- hexagonal manganese silver arsenide MnAgAs (P6$_{3}$mc): r2SCAN ΔE$_{f}$ -0.12 eV per atom
- monoclinic FeCrO$_{2}$(OH)$_{2}$ (Pm): r2SCAN+rVV10 ρ 4.05 g/cc, E$_{hull}$ (compound itself excluded from the hull) 44 meV per atom, energy of cohesion 4.78 eV per atom
- orthorhombic manganese tungsten chloride MnWCl$_{5}$ (C222$_{1}$): r2SCAN+U ρ 3.59 g/cc, E$_{hull}$ (compound itself excluded from the hull) 78 meV per atom
- orthorhombic intermetallic Y$_{2}$RuRhGa$_{2}$ (Pmn2$_{1}$): PBE ΔE$_{f}$ -0.72 eV per atom
- orthorhombic cesium rubidium bismuth hydride Cs$_{2}$Rb$_{2}$BiH (Cmc2$_{1}$), gap: HSE06, wavelength: 589, thickness: 500: an independent-particle absorption spectrum (r2SCAN+rVV10, shifted to HSE06's gap) calculated blueshift of the optical absorption onset from the electronic band gap 0.23 eV, spread of the absorption onset energy E$_{onset}$ between polarisations 0.11 eV, absorption coefficient at 589 nm 30.41 per μm, theoretical maximum solar cell efficiency for a film 500 nm thick 25.4 %, refractive index at 589 nm 3.00, 589 nm birefringence 0.398
- hexagonal barium cadmium germanide BaCdGe (P6$_{3}$/mmc): r2SCAN volume per atom 30.6 Å3/atom; vs observed: volume = 29.99 Å³/atom (diffraction)
- tetragonal potassium titanium phosphide K$_{2}$TiP$_{2}$ (P$\bar{4}$m2): r2SCAN ρ 2.39 g/cc, E$_{hull}$ (compound itself excluded from the hull) 277 meV per atom, energy of cohesion 3.19 eV per atom
- monoclinic barium beryllium telluride BaBeTe$_{2}$ (C2/c): r2SCAN ρ 5.21 g/cc, E$_{hull}$ (compound itself excluded from the hull) 125 meV per atom, energy of cohesion 3.76 eV per atom
- monoclinic BaLaNbVO$_{6}$ (C2/m): r2SCAN calculated minimum direct energy gap 0.56 eV
- Li2Se (Pnma): HSE06 magnetic moment 0.00 μB per atom
- monoclinic cesium copper selenide Cs$_{3}$Cu$_{8}$Se$_{6}$ (C2/m): PBE volume per atom 23.2 Å3/atom; vs observed: volume = 22.98 Å³/atom (diffraction)
- cubic intermetallic Au$_{4}$Al (P2$_{1}$3): r2SCAN ΔE$_{f}$ -0.21 eV per atom
- tetragonal gadolinium iron boride GdFe$_{2}$B$_{2}$ (I4/mmm): r2SCAN largest atom-resolved magnetic moment 7.12 Bohr magnetons, magnetization 0.80 T, Fermi-level spin polarization magnitude 28 %, energy gain of the FM state over the most stable alternative spin configuration -36 meV per magnetic atom
- tetragonal strontium platinum hafnium oxide Sr$_{2}$PtHfO$_{6}$ (I4/m): r2SCAN ΔE$_{f}$ -2.70 eV per atom
- Cs2Ca2BrCl5 (I4/mmm): G0W0 with spin-orbit coupling calculated energy band gap 7.94 eV
- Cr2O3(AsO4) (P1), element: Li: r2SCAN+U average lithium insertion voltage 4.14 V, Li insertion capacity 90 mAh/g
- tetragonal calcium manganese germanide CaMnGe (P4/nmm): r2SCAN+rVV10 calculated minimum direct energy gap 0.25 eV
- Th2AsON (Cmmm): HSE06 calculated energy band gap 1.18 eV
- monoclinic cesium potassium gadolinium iodide Cs$_{2}$KGdI$_{6}$ (P2$_{1}$/c): PBE ΔE$_{f}$ -1.54 eV per atom
- tetragonal intermetallic PmMg$_{2}$Zn$_{4}$ (I4/mmm): r2SCAN (remark: 4f moments left out) magnetic moment 0.00 μB per atom
- NaV2Se4 (Pnnm): r2SCAN magnetic moment 0.00 μB per atom
- tetragonal ordered Mg$_{0.8}$Cd$_{0.2}$S (I4/mmm): DD-r2SCANH with spin-orbit coupling calculated energy band gap 2.91 eV
- triclinic EuPSO$_{7}$ (P1): r2SCAN calculated minimum direct energy gap 0.59 eV
- Bi2Ge2PoTe4 (R3m): HSE06 calculated energy band gap 0.58 eV